Calculated properties

compound	space group	case	method	remark	result	measured
Be3S3SeSn	Pmm2	-	WC	-	calculated band gap 0.3 eV	-
CSi8Sn	R3m	-	PET-OMat-S (machine-learned potential)	without LO-TO splitting	top optical phonon 725 cm⁻¹	-
Bi3Se4	R-3m	uniaxially strained by -2% along [0001]	rev-vdW-DF2	-	density of states within about 0.2 eV of the Fermi level 0.406 states/eV per atom; energy relative to the unstrained cell 0.771 meV/atom; uniaxial stress, positive in tension -0.451 GPa	-
Ni2Si3W	Pmc2_1	under biaxial strain of +1.5% in the (100) plane	DFT (LDA)	-	density of states within about 0.4 eV of the Fermi level 0.284 states/eV per atom	-
Pb3SSeSnTe2	C2	-	r2SCAN50	doubtful: the cells may differ in a second way, such as a distortion that only some of them made, so their differences needn't come from the stated change	calculated band gap 2.4 eV	-
Sc2In2BN5	R3m	-	DFT-PBEsol	-	mean electron mass 0.35 electron masses	-
C6H4F4Br2As2	P-1	-	DFT (LDA)	-	volume 14 Å³ per atom	-
S4ScTa	P2/m	under biaxial strain of +1.6% in the (100) plane	r2SCAN+rVV10	-	calculated smallest direct gap 0.594 eV	-
IrU	P2_1/c	uniaxially strained by +1.5% along [010]	DFT-HSE06	-	net moment 1.0 μB per atom	unstrained IrU (P21/c): net moment = 0.25 μB/atom
IrPt12Rh2	I4/m	-	OFR2	-	volume 15 Å³ per atom	-
F	R-3m	P = 2 GPa	r2SCAN+D3(BJ)	doubtful: two programs disagree under rVV10	mean electron mass 1.41 electron masses	-
ordered Ta0.25Nb0.75Ni2	P3m1	-	WC	-	density of states within about 0.4 eV of the Fermi level 1.322 states/eV per atom	-